compound & symmetry & case & experiment & functional & result \\
\hline
Ca3Mg & Cmcm & +1.5% uniaxial strain along [001] & - & MS-B86bl & DOS within ~0.2 eV of E_F 1.134 states/eV per atom \\
B20 MnSi & - & - & ordered moment 0.4 μB (cubic B20, for Mn, 0 K) & DFT (PBEsol) & DOS within ~0.2 eV of E_F 0.692 states/eV per atom; spin polarization near the Fermi level -34.66 %; maximum atom-resolved spin moment 0.933 μ_B \\
Mn4GaSn & Cmmm & - & - & optB88-vdW & DOS within ~0.2 eV of E_F 1.022 states/eV per atom \\
tetragonal Zr3W2 & No. 139 & uniaxially strained by -1.6% along [001] & - & BLYP & DOS within ~0.2 eV of E_F 1.445 states/eV per atom \\
Sc2Rh4ZnIn & R-3m & - & - & HSEsol & DOS within ~0.2 eV of E_F 0.255 states/eV per atom \\
Ca5Au4Mg & P4/mmm & -1.2% uniaxial strain along [001] & - & DFT (r2SCAN) & DOS within ~0.2 eV of E_F 0.646 states/eV per atom; strain energy E_s 0.496 meV/atom; uniaxial stress σ (positive in tension) -0.496 GPa \\
Ta7Co & Im-3m & on the lattice of V7Co & - & DFT (r2SCAN) & DOS within ~0.2 eV of E_F 0.590 states/eV per atom; spin polarization near the Fermi level 6.40 %; maximum atom-resolved spin moment 0.496 μ_B \\
rhombohedral YInSTe & No. 166 & - & - & rev-vdW-DF2 & DOS within ~0.2 eV of E_F 0.074 states/eV per atom \\